DFT-PBEsol run on Hf1 N4 Nb2 Zr1 in P-6m2 finished: formation energy = -1.56 eV per atom
DFT-PBEsol run on TaNb2C3 in P-3m1 finished: formation energy = -0.65 eV per atom
DFT-r2SCAN run on Ru3Al in Pm-3n (remark: doubtful) finished: density of states within about 0.2 eV of the Fermi energy = 1.122 states/eV per atom
DFT-PBEsol run on N2 Sc1 Y1 in R3m finished: c33 = 218.1 GPa, c44 = 24.93 GPa, ν (Hill average) = 0.383, longitudinal wave velocity of the polycrystalline aggregate = 6.451 km/s, polycrystalline transverse sound velocity = 2.810 km/s, Debye temperature (elastic) = 375.1 K
DFT-PBEsol run on Al8 Os3 Ru1 in Immm finished: polycrystalline transverse sound velocity = 4.032 km/s, Debye temperature (elastic) = 553.3 K
DFT-r2SCAN run on CaF2-type cobalt disilicide, uniaxial strain ∥ [001]: +0.75% finished: min. optical phonon freq. at Γ (imag. as negative) = 330.8 cm⁻¹, e-ph resistivity at room temperature (I ∥ ab) = 9.084 μΩ·cm, c-axis ρ_e-ph at room temperature = 8.864 μΩ·cm, EPC constant λ = 0.388, conduction-electron mean free path at room temperature = 11.03 nm; vs experiment: unstrained CoSi2 (Fm-3m): resistivity 15 μΩ cm (single crystal, 298 K, high residual resistivity from defects); unstrained CoSi2 (fluorite, Fm-3m): resistivity 15 μΩ cm (298 K, approximate)
AM05 run on Nb1 W1 in Pm-3m, lattice fixed to that of WMo finished: density of states within about 0.2 eV of the Fermi energy = 0.507 states/eV per atom, Fermi-surface average of v_F = 9.313 10⁵ m/s
PET-OMat-S (machine-learned potential) run on Mg1 O2 Zn1 in P-6m2 finished: min. optical phonon freq. at Γ (imag. as negative) = 193.9 cm⁻¹
PET-OMat-S (machine-learned potential) run on fluorite-type SrCl2 in Fm-3m, -4.5% uniaxial strain along [111] finished: E_strained − E_unstrained = 4.946 meV/atom, uniaxial stress σ (positive in tension) = -1.185 GPa
DFT-PBE run on antiperovskite Ni3CdN finished: density of states within about 0.2 eV of the Fermi energy = 0.642 states/eV per atom
revPBE run on B11 TiAg in P4/nmm, +1.5% biaxial strain in the (001) plane finished: density of states within about 0.2 eV of the Fermi energy = 0.454 states/eV per atom, ⟨σ_∥⟩ (tension positive) = 1.875 GPa
MEAM (force field) run on fcc Ir in Fm-3m, +1.5% biaxial strain in the (001) plane finished: V/N = 14.4 Å^3/atom; vs experiment: unstrained Ir (Fm-3m): volume 14.15 Å³/atom (diffraction)
DFT-r2SCAN run on TiVC2 in R-3m finished: density of states within about 0.2 eV of the Fermi energy = 0.408 states/eV per atom, Fermi-surface average of v_F = 4.273 10⁵ m/s
DFT-PBEsol run on NbMoCN in P3m1 finished: min. optical phonon freq. at Γ (imag. as negative) = 203.7 cm⁻¹, e-ph resistivity at room temperature (I ∥ ab) = 28.48 μΩ·cm, c-axis ρ_e-ph at room temperature = 32.14 μΩ·cm, EPC constant λ = 0.313, conduction-electron mean free path at room temperature = 7.657 nm
DFT-PBEsol run on N4 Nb1 Ti1 Zr2 in P-6m2, lattice fixed to that of HfZr2NbN4 finished: density of states within about 0.2 eV of the Fermi energy = 0.429 states/eV per atom
PET-MAD-S 1.6 (machine-learned potential) run on Al3 Ru2 in I4/mmm finished: formation energy = -0.76 eV per atom
DFT-PBEsol run on hexagonal Li3Sb in P63/mmc finished: min. optical phonon freq. at Γ (imag. as negative) = 54.03 cm⁻¹
DFT-r2SCAN run on C4 Hf1 Ta3 in Pm-3m finished: V/N = 11.4 Å^3/atom
DFT-r2SCAN run on Al2 B1 N3 in I-4m2 finished: calculated lowest direct bandgap = 3.843 eV
DFT-PBEsol run on O8 Rb3 V1 in I-42m finished: electron effective mass = 3.18 mₑ
PET-MAD-S 1.6 (machine-learned potential) run on Al1 B1 N1 P1 in Pmm2 (remark: doubtful: it relaxed to a cell whose proportions differ from the given one's by over 8%) finished: formation energy = -0.41 eV per atom
DFT-r2SCAN run on B2 ScCd finished: V/N = 21.8 Å^3/atom
BLYP run on c-boron nitride, under biaxial strain of -2% in the (001) plane finished: electron effective mass = 0.40 mₑ
DFT-PBEsol run on Si4 V1 W1 in P4/mmm (remark: without LO-TO splitting) finished: highest phonon wavenumber at q = 0 (without LO–TO splitting) = 435 cm⁻¹